When ZrC (Fm-3m) is measured, the volume is 12.98 Å³/atom (298 K, diffraction).
Q: What does OFR2 give for B1 zirconium monocarbide?
A: The volume is 13.0 Å³ per atom.

Experimentally, As2S3 (P21/c) has a volume of 23.14 Å³/atom (diffraction).
Task: estimate the vdW-DF3-opt2 result for orpiment (diarsenic trisulfide) (P21/c).
Answer: volume 22.6 Å³ per atom

In the lab, PbS (Fm-3m) shows a volume of 26.06 Å³/atom (250 K, diffraction).
Task: estimate the revTPSS result for B1 lead sulphide.
Answer: volume 26.5 Å³ per atom

Task: estimate the HSEsol result for (NH4)6Sb4(SO4)3F12 (P3).
Answer: volume 10.3 Å³ per atom

Experiment gives Tl3PS4 (Pnma) a volume of 26.53 Å³/atom (diffraction).
Q: What does r2SCAN+D3 give for Tl3PS4 (Pnma)?
A: The volume is 26.7 Å³ per atom.

Measurements on B3Cd4O10Y (Cm) find a volume of 11.94 Å³/atom (293 K, diffraction).
Task: estimate the revPBE result for B3Cd4O10Y (Cm).
Answer: volume 12.7 Å³ per atom

Experiment gives HfNiSn (F-43m) a volume of 18.77 Å³/atom (diffraction).
Task: estimate the BEEF-vdW result for half-Heusler HfNiSn (F-43m).
Answer: volume 19.3 Å³ per atom

Q: What does HSE06 give for half-Heusler BiErPd?
A: The volume is 24.3 Å³ per atom.

Measurements on LaRu2 (Fd-3m) find a volume of 19.05 Å³/atom (diffraction).
Task: estimate the optB88-vdW result for C15 LaRu2 (Fd-3m).
Answer: volume 19.1 Å³ per atom

When Cs3Sb2I9 (P-3m1) is measured, the volume is 46.04 Å³/atom (diffraction).
Q: What does rev-vdW-DF2 give for layered caesium antimony iodide?
A: The volume is 45.3 Å³ per atom.

Measurements on YAuGe (P63mc) find a volume of 20.52 Å³/atom (diffraction).
Task: estimate the vdW-DF2 result for YAuGe (P63mc).
Answer: volume 23.3 Å³ per atom

As measured, P2S8Zn3 (P-4n2) has a volume of 21.31 Å³/atom (diffraction).
Task: estimate the LAK result for P2S8Zn3 (P-4n2).
Answer: volume 22.1 Å³ per atom

Q: What does HSE06 give for intermetallic PdIn (Pm-3m)?
A: The volume is 17.5 Å³ per atom.

Experiment gives CdCO3 (R-3c) a volume of 11.39 Å³/atom (diffraction).
Task: estimate the r2SCAN, at 300 K with vibrations result for otavite (cadmium(II) carbonate).
Answer: volume 11.6 Å³ per atom

Q: What does PBE0 give for the cesium copper zirconium sulfide CsCuZrS3 (Cmcm)?
A: The volume is 24.1 Å³ per atom.

In the lab, TbFeO3 (Pnma) shows a volume of 11.39 Å³/atom (diffraction).
Task: estimate the r2SCAN+U result for TbFeO3 (Pnma).
Answer: volume 11.3 Å³ per atom

Task: estimate the B3LYP result for manganese selenophosphate (MnPSe3) (R-3) (remark: it relaxed far from the starting structure).
Answer: volume 42.2 Å³ per atom

When EuKPSe4 (P21/m) is measured, the volume is 29.30 Å³/atom (173 K, diffraction).
Q: What does vdW-DF-cx give for EuKPSe4 (P21/m)?
A: The volume is 28.1 Å³ per atom.

When Bi2Pb3S6 (Cmcm) is measured, the volume is 25.89 Å³/atom (diffraction).
Q: What does PBE+D3 give for lillianite (Bi2Pb3S6)?
A: The volume is 25.6 Å³ per atom.

As measured, Cu3SbSe3 (Pnma) has a volume of 20.70 Å³/atom (diffraction).
Q: What does BLYP give for bytízite (Cu3SbSe3)?
A: The volume is 23.6 Å³ per atom.

In experiments on TaV2 (Fd-3m), the volume is 15.29 Å³/atom (diffraction).
Task: estimate the vdW-DF2 result for C15 TaV2 (Fd-3m).
Answer: volume 15.8 Å³ per atom

Measurements on TmIn3 (Pm-3m) find a volume of 22.10 Å³/atom (diffraction).
Q: What does RPBE give for intermetallic TmIn3 (Pm-3m)?
A: The volume is 25.7 Å³ per atom.

When Ni3P (I-4) is measured, the volume is 10.98 Å³/atom (diffraction).
Q: What does B3LYP give for nickelphosphide (trinickel phosphide)?
A: The volume is 11.1 Å³ per atom.

Q: What does PBE+D3 give for indium trichloride (InCl3) (C2/m)?
A: The volume is 27.1 Å³ per atom.

When NaAl11O17 (P63/mmc) is measured, the volume is 10.53 Å³/atom (diffraction).
Task: estimate the optB88-vdW result for NaAl11O17 (P63/mmc).
Answer: volume 10.8 Å³ per atom

As measured, AuSc (Pm-3m) has a volume of 19.14 Å³/atom (diffraction).
Q: What does r2SCAN+rVV10 give for CsCl-type AuSc?
A: The volume is 19.1 Å³ per atom.

Q: What does r2SCAN+D4 give for ZnCo2O4 (Fd-3m)?
A: The volume is 9.3 Å³ per atom.

Task: estimate the PBE0 result for titanium aluminium carbide 312 (Ti3AlC2) (P63/mmc).
Answer: volume 12.5 Å³ per atom

In the lab, B12H10O24Zn (P21/c) shows a volume of 8.94 Å³/atom (296 K, diffraction).
Q: What does PBE give for B12H10O24Zn (P21/c)?
A: The volume is 9.3 Å³ per atom.

Experiment gives Nd10OSe14 (I41/acd) a volume of 25.10 Å³/atom (293 K, diffraction).
Q: What does rVV10 give for Nd10OSe14 (I41/acd)?
A: The volume is 26.5 Å³ per atom.

Experiment gives CsMnBr3 (P63/mmc) a volume of 32.76 Å³/atom (diffraction).
Task: estimate the HSEsol result for CsMnBr3 (P63/mmc).
Answer: volume 32.1 Å³ per atom

Task: estimate the LAK result for Y5Si3 (P63/mcm).
Answer: volume 25.2 Å³ per atom